BiScLi2S4(010) slab (space group C2/m, monoclinic), 5.7 Å thick film by LDA → theoretical minimum direct energy gap 0.602 eV
Ge2NI (space group Pmn2_1, orthorhombic), sheet, N = 2 layers by rev-vdW-DF2 → theoretical minimum direct energy gap 0.993 eV
2H-WSSe, sheet, number of layers: 1 by PBE+D3(BJ) → theoretical minimum direct energy gap 1.814 eV; vs experiment: WSSe (alloy, P63/mmc): optical gap = 1.77 eV (1 layer, micro-photoluminescence peak)
CuPt-ordered In2PAs(11-20) slab, 8.5 Å thick film by r²SCAN → theoretical minimum direct energy gap 1.385 eV